DFT results

When SrMn2Nb2O9 (Cmc21) is calculated with PBE+U, the lattice constant a is 24.09 Å, the lattice constant b is 5.645 Å and the lattice constant c is 5.541 Å.
When MnFe₇B₄ (#35) (under biaxial strain of -1.2% in the (001) plane) is calculated with PBEsol, the longest distance from Mn to its first shell of neighbours is 2.669 Å and the strain normal to the (001) plane is 0.727 %.
We ran Stillinger-Weber (force field) on ordered Cd₀.₅Zn₀.₅S (#156) and found that its volume is 22.2 Å³/atom.
When NiSO₃ (#62) is calculated with r2SCAN, the largest spin moment on one atom is 1.690 μB.
When delta-HfN is calculated with LDA, the density of states within about 0.2 eV of the Fermi level is 0.294 states/eV per atom and the mean Fermi velocity is 11.21 10⁵ m/s.
When YCo₃ (#166) is calculated with PBEsol, the volume is 13.8 Å³/atom. Experimentally, it has a volume of 14.79 Å³/atom (diffraction).
We ran optB88-vdW on ZnGeSi₂N₄ (#82) ([001] axis strained uniaxially by -1%) (remark: doubtful) and found that its density of states within about 0.2 eV of the Fermi level is 0.060 states/eV per atom.
We ran GFN1-xTB (tight binding) on ordered In₀.₅Ga₀.₅N (#156) (under biaxial strain of +2% in the (101̄0) plane) and found that its lowest optical phonon at the zone centre (negative if imaginary) is 80.39 cm⁻¹.
We ran PBE on LaAlNb₂O₈ (#8) and found that its volume is 14.9 Å³/atom.
When Au2CuGe3 (P-3m1) (-0.75% biaxial strain in the (0001) plane) is calculated with MACE-MPA-0 (machine-learned potential), the energy relative to the unstrained cell is 0.758 meV/atom and the mean in-plane stress, positive in tension is -0.857 GPa.
When CdZn₅S₃Se₃ (#8) (under biaxial strain of +1.5% in the (100) plane) is calculated with PET-OMat-S (machine-learned potential), the volume is 23.3 Å³/atom.
When Ba2CaWO6 (Fm-3m) (-0.8% biaxial strain in the (001) plane) is calculated with PBEsol, the computed smallest direct gap is 2.860 eV. Measurements on unstrained Ba2CaWO6 (I4/m) find an optical gap of 3.6 eV (at room temperature, from the onset of optical absorption).
We ran revPBE on rock-salt CrN (remark: not the ground state) and found that its magnetic moment is 1.31 μB/atom.
When Ni3Au3Sn2 (Pm) is calculated with MACE-MPA-0 (machine-learned potential) (remark: without LO-TO splitting), the highest zone-center phonon is 195 cm-1.
We ran PBEsol on HfRu₂NiSi₄ (#6) ([001] axis strained uniaxially by +1%) and found that its density of states within about 0.2 eV of the Fermi level is 0.338 states/eV per atom, its energy relative to the unstrained cell is 0.650 meV/atom and its uniaxial stress, positive in tension is 1.511 GPa.
We ran r2SCAN on Pb₂ZrTiO₆ (#99) (remark: doubtful: it includes the strain energy of another functional's geometry) and found that its energy relative to the Amm2 structure is -12.49 meV/atom.